DFT results

monoclinic Ga2Zn4Ti3 (space group C2/m) by r2SCAN meta-GGA => formation enthalpy -0.35 eV/atom
orthorhombic Y7C2Sb3 (space group Cmmm) by r2SCAN meta-GGA => formation enthalpy -0.83 eV/atom
orthorhombic Ge4SbTe5 (space group Immm) by r2SCAN+rVV10 => formation enthalpy 0.01 eV/atom
orthorhombic Ta3NpO10 (space group Fddd) by r2SCAN+U => formation enthalpy -3.25 eV/atom
tetragonal PdCuRb2F6 (space group I4/mmm) by r2SCAN meta-GGA => formation enthalpy -2.25 eV/atom
tetragonal Al8Fe4Ce (space group I4/mmm) by r2SCAN meta-GGA => formation enthalpy -0.36 eV/atom
monoclinic PtZr2P (space group P21/m) by r2SCAN meta-GGA => formation enthalpy -1.29 eV/atom
Na2Cd(SO4)2·2H2O (space group P21/c) by r2SCAN meta-GGA => formation enthalpy -1.55 eV/atom
monoclinic Ta2MnTe4 (space group C2/m) by r2SCAN meta-GGA => formation enthalpy -0.42 eV/atom
rhombohedral Ir3PaRb2O12 (space group R-3m) by r2SCAN meta-GGA => formation enthalpy -1.57 eV/atom
monoclinic ZnAuPd6 (space group C2/m) by r2SCAN meta-GGA => formation enthalpy -0.21 eV/atom
trigonal Nb2TmRb3O8 (space group P-3m1) by r2SCAN meta-GGA => formation enthalpy -2.86 eV/atom
Na4Sn2Si3O12 (space group R-3c) by r2SCAN meta-GGA => formation enthalpy -2.44 eV/atom
Mg2Ge (space group Pnma) by r2SCAN meta-GGA => formation enthalpy -0.26 eV/atom [measured: Mg2Ge (Fm-3m): formation enthalpy = -120 kJ/mol (most negative of the published measurements)]
tetragonal CuRh2Ni9 (space group P4/mmm) by r2SCAN meta-GGA => formation enthalpy 0.02 eV/atom
LiCrCl4 (space group Imma) by r2SCAN+U => formation enthalpy -1.61 eV/atom
monoclinic TeCl4 (space group C2/c) by r2SCAN+rVV10 => formation enthalpy -0.80 eV/atom [measured: formation enthalpy = -77.2 kcal/mol (298 K)]
rhombohedral LaTlNa2Cl6 (space group R3) by r2SCAN+rVV10 => formation enthalpy -2.19 eV/atom
tetragonal RhMnCaSi2 (space group I-4m2) by r2SCAN meta-GGA => formation enthalpy -0.74 eV/atom
tetragonal Ni6GeSi (space group P4/mmm) by r2SCAN meta-GGA => formation enthalpy -0.30 eV/atom
rhombohedral Ni9YSr2 (space group R-3m) by r2SCAN meta-GGA => formation enthalpy -0.08 eV/atom
rhombohedral Ga3SrTl3I8 (space group R-3m) by r2SCAN+rVV10 => formation enthalpy -0.77 eV/atom
monoclinic SnGa2In8 (space group C2/m) by r2SCAN meta-GGA => formation enthalpy 0.07 eV/atom
tetragonal AuPtCaGe2 (space group P4/nmm) by r2SCAN meta-GGA => formation enthalpy -0.67 eV/atom